[GW (G₀W₀@LDA)] InAl2P3 [P3m1], +2.4% shear strain between [0001] and [1-100]: computed smallest valence-to-conduction band gap at the same k-point = 2.295 eV
[LAK] monoclinic InGa₃Al₂N₆ [Pm] (remark: doubtful): directional harmonic mean hole mass ⟨1/m_h*⟩⁻¹ = 0.639 m0
[LDA] tetragonal Pb₂CdCl₆ [I4/mmm]: directional harmonic mean hole mass ⟨1/m_h*⟩⁻¹ = 0.757 m0
[PBE+D3] rhombohedral SnO₂ (tin dioxide) [R32]: V/N = 26.3 Å3/atom [measured: SnO2 (P42/mnm): volume 11.97 Å³/atom (diffraction)]
[LDA] Mn2OSeI2 [Pmm2]: V/N = 23.2 Å3/atom
[optB88-vdW] WSnS4 [P3m1]: formation enthalpy = -0.52 eV atom⁻¹
[PBE] tetragonal HfWO₅ [I4mm], at 9 gigapascals: V/N = 18.2 Å3/atom
[r2SCAN+rVV10] V₂S₃Se, 2D form, in-plane strain: +1%, biaxial: highest spin moment of any atom = 1.099 Bohr magnetons